Calculated properties

Compound; Symmetry; Case; Functional; Remark; Result; expt.
(100)-oriented tetragonal SnS surface; #129; film 10.4 angstroms in thickness; HISS; -; electron affinity 3.78 eV; SnS (orthorhombic (GeS-type, Pnma)): electron affinity 3.78 eV ((100) face, photoemission plus optical absorption)
rhombohedral InAl4P4Sb; #160; neutral Sb monovacancy (V_{Sb}), 40 atoms per supercell, pure elements as reference; HSE06; doubtful: it includes the strain energy of another functional's geometry; formation energy 2.84 eV; -
HgZn2S2Se; P3m1; (11-20) surface, 6.0 Å film; HSE06; -; computed smallest direct gap 2.547 eV; -
Ca2Ag4ZnAl3; P-4m2; Pb substituting for Ag (site 3 of 3), 1 in 16; r²SCAN; -; density of states within about 0.4 eV of the Fermi level 0.454 states/eV per atom; -
cubic MgRuCoSi; #216; neutral Co on the Ru site (Co_{Ru}), 32 atoms per supercell, pure elements as reference; LDA; -; formation energy -0.21 eV; -
tetragonal KTlTe2; #140; -; HSE06; -; formation energy -0.62 eV/atom; -
TaSe4; P4/mcc; (110) surface, 16.7 Å film; r²SCAN; -; surface energy 0.08 J/m2; -
tetragonal Y5Zn2Bi; #140; -; BEEF-vdW; -; density of states within about 0.4 eV of the Fermi level 0.994 states/eV per atom; -
monoclinic LaBi3Fe4O12; #6; neutral Bi monovacancy (V_{Bi}) (site 2 of 3), 40-atom host supercell; PBEsol+DMFT; -; "largest lasting moment of a d shell in the paramagnet 4.426 μB; largest instantaneous moment of a d shell 4.492 μB"; -
PbSn2S2Se; Cmc21; (100) surface, 11.3 Å film; OFR2; -; electron affinity 3.51 eV; -
orthorhombic Ba4Cu4Co2O4SeS3; #38; -; r²SCAN; doubtful: the cells may be in different spin or electronic states, so their differences needn't come from the stated change; magnetic moment 0.31 μB/atom; -
K2NiF4-type Ba2SnO4; -; -; HSE06+BSE; -; refractive index at 589 nm with excitons 2.128; -
(100)-oriented monoclinic ScNbO4 surface; #12; film 12.3 angstroms in thickness; HSE06; -; surface energy 1.05 J/m2; -
(11-20)-oriented rhombohedral RuIr3 surface; #166; film 5.4 angstroms in thickness; TM; doubtful: it includes the strain energy of another functional's geometry; surface energy 3.68 J/m2; -
(11-20)-oriented hexagonal SrPtZn surface; #187; film 8.6 angstroms in thickness; HSE06; doubtful; density of states within about 0.2 eV of the Fermi level 0.396 states/eV per atom; -
tetragonal Nb8RhCo2Sb4; #121; -; HSE06; -; density of states within about 0.4 eV of the Fermi level 0.550 states/eV per atom; -
TaAlSi; -; (0001) film, about 11 Å thick, with Ga for the outermost Al; PBEsol; -; computed band gap 0.00 eV; -
(10-10)-oriented rhombohedral In4PAs3 surface; #166; film 3.4 angstroms in thickness; LDA; doubtful: it includes the strain energy of another functional's geometry; surface energy 0.72 J/m2; -
monoclinic TaNbCo2Cu2; #8; neutral Co on the Nb site (Co_{Nb}) (next to 3 Co, 9 Cu, 1 Nb and 3 Ta), 36 atoms per supercell, pure elements as reference; HSE06; doubtful: it includes the strain energy of another functional's geometry; formation energy -0.25 eV; -
(001)-oriented tetragonal Sc2TiMnSi2 surface; #115; film 14.1 angstroms in thickness; r²SCAN; doubtful; surface energy 1.11 J/m2; -
tetragonal Rb3O4F; #139; -; r²SCAN; -; volume 20.2 Å³/atom; -
(100)-oriented monoclinic Ti2Mo3Si4 surface; #14; film 12.3 angstroms in thickness; r²SCAN; -; work function 4.73 eV; -
ScSeS; P21; -; WC; doubtful: the cell's symmetry or starting geometry may have kept it from a lower structure; density of states within about 0.2 eV of the Fermi level 0.000 states/eV per atom; -
ZrNH; F-43m; neutral N vacancy, 48-atom cell; HSE06; -; "computed widest gap near the Fermi level 0.689 eV; computed gap between filled and empty levels 0.000 eV"; -